Simulation summary

Q: What does PBEsol+D3(BJ) give for InAlN2 (P3m1) (+1% uniaxial strain along [0001])?
A: The calculated smallest direct gap is 0.830 eV.
As measured, Al0.5In0.5N (alloy, wurtzite, P63mc) has an optical gap of 2.56 eV (film, sputtered on sapphire, degenerate n-type 10^20-10^21 cm-3, Burstein-Moss shifted).

Task: estimate the GGA-PBEsol result for SnPbSi2O8 (Imm2) (on the lattice of SnGeSi2O8).
Answer: calculated smallest direct gap 2.567 eV

Q: What does rev-vdW-DF2+U give for TiZr3O8 (Amm2) (on the lattice of HfZr3O8)?
A: The calculated smallest direct gap is 2.993 eV.

Q: What does HSE06@PBE give for Ta2O5 (tantalum pentoxide) (Pmmn, no. 59) ((001) in-plane biaxial strain of -1.5%, no out-of-plane cell relaxation)?
A: The calculated smallest direct gap is 4.811 eV.
In the lab, unstrained Ta2O5 (Amm2) shows a band gap of 4.0 eV (powder, diffuse reflectance).

Q: What does HSE06@PBE give for CuAu-ordered In0.5Ga0.5P (+2% (001) biaxial strain)?
A: The calculated smallest direct gap is 1.341 eV.
Experimentally, unstrained In0.5Ga0.5P (alloy, F-43m) has a band gap of 1.9 eV (295 K).

Task: estimate the LDA+SOC result for alpha-bismuth selenide.
Answer: calculated smallest direct gap 0.310 eV
As measured, it has a band gap of 0.27 eV (tetradymite, 298 K).

Q: What does LAK give for a two-dimensional structure of HfSSe?
A: The calculated smallest direct gap is 2.205 eV.

Task: estimate the GGA-PBEsol result for TaSbO5 (Pmmm, no. 47) (remark: doubtful).
Answer: calculated smallest direct gap 1.306 eV

Task: estimate the PBEsol0 result for Ga3PAsSb (Imm2, no. 44).
Answer: calculated smallest direct gap 1.736 eV

Task: estimate the PBE0@PBE result for CaHfMoO6 (F-43m, no. 216).
Answer: calculated smallest direct gap 3.783 eV

Task: estimate the HSE06@PBE result for β-BiI (C2/m).
Answer: calculated smallest direct gap 1.184 eV
In the lab, it shows a band gap of 0.14 eV (ARPES on cleaved).

Q: What does HSE03 give for ordered Ge0.25Si0.75 (R3m, no. 160) (-2% (0001) biaxial strain)?
A: The calculated smallest direct gap is 1.924 eV.

Task: estimate the HSE06@PBE result for Ge4SSe3 (P21) (+1.2% uniaxial strain along [010]).
Answer: calculated smallest direct gap 1.514 eV

Task: estimate the HSE result for ordered Sn0.5Ge0.5TiO4 (Pmmm, no. 47) ([001] axis strained uniaxially by -0.8%).
Answer: calculated smallest direct gap 3.062 eV

Q: What does HSEsol give for OsSe2 (osmium diselenide) (Pnnm, no. 58)?
A: The calculated smallest direct gap is 1.178 eV.

Q: What does HSE03 give for Zn4SSe2Te (Cm)?
A: The calculated smallest direct gap is 1.868 eV.